First-principles data

[SevenNet-0 (machine-learned potential)] TiO2 [P3_221]: volume = 20.1 Å³ per atom [measured: TiO2 (P42/mnm): volume 10.40 Å³/atom (diffraction)]
[PBE] Ca3ZnF8 [Cmmm], (100) plane strained biaxially by -1.2%: energy relative to the unstrained cell = 2.313 meV/atom, mean in-plane stress, positive in tension = -2.049 GPa
[PBE] ZrMoO5 [Pm], +1% biaxial strain parallel to (010), zero out-of-plane strain: computed band gap = 0.92 eV
[r2SCAN] RbCrOF3 [Pbam]: largest spin moment on one atom = 2.090 μB
[PBEsol] TaTiSi2 [R-3m], same cell size and shape as WTiSi2: mean distance to the nearest neighbour = 2.491 Å, mean distance from the Ta site to its 6 nearest neighbours = 2.530 Å
[GFN1-xTB (tight binding)] ordered Zr0.5Ti1.5VN3 [Pmm2], (001) plane strained biaxially by -0.8%: energy relative to the unstrained cell = 1.402 meV/atom, mean in-plane stress, positive in tension = -3.905 GPa
[SCAN] Ba3FeN3 [P6_3/m]: net magnetic moment = 0.00 μB per atom
[PBEsol] ordered Hf0.5Zr0.5O2 [P-4m2], (001) plane strained biaxially by -3%: lattice constant a = 3.462 Å, lattice constant c = 5.233 Å, density = 8.834 g/cm³, mean distance to the nearest neighbour = 2.037 Å, shortest distance from Hf to its first shell of neighbours = 2.031 Å, longest distance from Hf to its first shell of neighbours = 2.031 Å
[PBE] α-Si3N4, +1.6% [11-20] uniaxial strain: energy relative to the unstrained cell = 2.487 meV/atom, uniaxial stress, positive in tension = 5.098 GPa
[r2SCAN] Pb2ScNbO6 [Pmm2]: formation energy = -2.55 eV per atom
[GFN1-xTB (tight binding)] alpha-Ga2O3, (0001) plane strained biaxially by +1%: energy relative to the unstrained cell = 1.914 meV/atom, mean in-plane stress, positive in tension = 2.870 GPa
[PBE] InBi2FeO6 [R3]: net magnetic moment = 0.50 μB per atom